First-principles data

compound; symmetry; case; method; remark; result; lab value
rhombohedral Ga7P3As3Sb; R3m, rhombohedral; -; TM; doubtful: the gap is so narrow that the bands may be crossed or inverted; theoretical smallest direct gap 0.054 eV; -
tetragonal In3Ga2Al2As7; I-4m2, tetragonal; -; PBEsol; -; theoretical smallest direct gap 0.287 eV; -
tetragonal ordered Zr0.5Ti0.5O2; I4_1md, tetragonal; -; HSE06; -; theoretical smallest direct gap 4.095 eV; Zr0.5Ti0.5O2 (alloy, Pbcn): band gap = 3.65 eV (diffuse reflectance at room temperature)
LaAuCdSb2; P3m1; -; HSE06; -; "theoretical smallest direct gap 0.580 eV; hole mass (harmonic mean over directions) 0.099 m_e; shear modulus (Hill average) 25.95 GPa; Young's modulus (Hill average) 67.21 GPa; elastic constant C11 113.5 GPa; elastic constant C12 37.09 GPa"; -
tetragonal B3N2P; I-4m2, tetragonal; -1.5% equibiaxial strain in (110); PBEsol; -; theoretical smallest direct gap 1.343 eV; -
Ca3SeTe2; Immm; -; DD-PBE0+SOC; -; theoretical smallest direct gap 3.087 eV; -
tetragonal Cs2BaPtO4; I-4m2, tetragonal; -; HSE06; doubtful; theoretical smallest direct gap 0.693 eV; -
rhombohedral LaBiO3; R-3, rhombohedral; -; HSE06; -; theoretical smallest direct gap 4.088 eV; -